According to TPSS, 4H-Ge [P6_3/mmc] ([11-20]–[1-100] shear strain: +3%) has an extinction coefficient at 589 nm of 2.024, a n(193 nm) of 0.791 and an extinction coefficient at 193 nm of 2.552. In experiments on unstrained Ge (diamond, Fd-3m), the refractive index is 4 (300 K).
At the WC level, Ca1 La1 O1 P1 [R-3m] shows a calculated VBM–CBM gap of 2.05 eV.
According to PBEsol+SOC, LaVO3 [Imma] has a DOS within ~0.2 eV of E_F of 0.745 states/eV per atom, a largest on-site spin moment of 1.256 Bohr magnetons and a highest atom-resolved orbital moment m_L in absolute value of 0.034 Bohr magnetons. Experimentally, LaVO3 (distorted perovskite, Pnma) has an ordered moment of 1.3 μB (for V, neutron scattering).
At the HSE level, Bi1 S1 Sn1 [C2/m] shows a DOS within ~0.2 eV of E_F of 0.142 states/eV per atom.